r2SCAN meta-GGA gives triclinic B2BiHO5 (No. 1) a calculated electronic band gap of 4.3 eV. In experiments on B2BiHO5 (P31), the band gap is 4.28 eV (powder, 295 K, UV-Vis diffuse reflectance).